First-principles data

At the r²SCAN level, a sheet of tungsten disulfide (WS<sub>2</sub>) in No. 194 (1-layer-thick film) shows a VBM depth below vacuum of 5.9 eV. Measurements on WS2 (R3m) find an ionisation energy of 5.74 eV (film, 1 layer). According to optB88-vdW, a TaSiC<sub>2</sub>(11-20) slab in No. 160 (6.4 Å thick film) has a VBM depth below vacuum of 4.5 eV. According to GGA-PBE, a sheet of Y2Te2S has a VBM depth below vacuum of 5.7 eV. At the PBE0@PBE level, a sheet of indium monoselenide (InSe) shows a VBM depth below vacuum of 6.8 eV. At the LDA level, the (010) surface of K3Na2Cl5 in Immm (6.1 Å film) shows a VBM depth below vacuum of 6.6 eV. At the GGA-PBEsol level, the point defect v<sub>Te</sub><sup>×</sup> in a sheet of molybdenum ditelluride (MoTe<sub>2</sub>) (36-atom simulation cell) shows a VBM depth below vacuum of 5.0 eV. At the LDA level, an ordered Cd<sub>0.5</sub>Zn<sub>0.5</sub>O(11-20) slab in No. 160 (8.3 Å thick film) shows a VBM depth below vacuum of 6.0 eV. At the LDA level, a sheet of 2H-SnS2 in P-3m1 (4 layers) shows a VBM depth below vacuum of 6.8 eV. In the lab, SnS2 (P-3m1) shows an ionisation energy of 6.54 eV. At the GGA-PBEsol level, a sheet of Hf6S10TeSe (remark: doubtful) shows a VBM depth below vacuum of 5.8 eV. At the GGA-PBEsol level, a neutral Te vacancy (site 5 of 5) in a sheet of Bi3SbSeTe5 (20-atom cell) (remark: doubtful) shows a VBM depth below vacuum of 4.9 eV. According to HSEsol, the (110) surface of rock-salt NaCl in Fm-3m (4.0 Å film) has a VBM depth below vacuum of 7.5 eV. When NaCl (Fm-3m) is measured, the ionisation energy is 8.54 eV (photoelectric threshold). At the r2SCAN+rVV10 level, a free-standing 2D crystal of GeBiSbTe4 in No. 160 (number of layers: 2) (remark: doubtful) shows a VBM depth below vacuum of 4.1 eV. According to GGA-PBE, the (010) face of calcium plumbate (Ca<sub>2</sub>PbO<sub>4</sub>) in No. 55 (5.0 Å thick film) has a VBM depth below vacuum of 5.1 eV. At the PBE+D3 level, the (10-10) face of gallium nitride (GaN) (11.2 Å thick film) shows a VBM depth below vacuum of 5.5 eV. As measured, GaN (P63mc) has an ionisation energy of 7.5 eV (p-type; sum of electron affinity and band gap). At the GGA-PBEsol level, the (10-10) surface of wurtzite ZnO in P63mc (8.4 Å film) shows a VBM depth below vacuum of 5.9 eV. Experimentally, it has an ionisation energy of 7.82 eV ((10-10) face). At the GGA-PBE level, a GaAlO<sub>3</sub>(11-20) slab in No. 161 (7.3 Å thick film) shows a VBM depth below vacuum of 7.1 eV.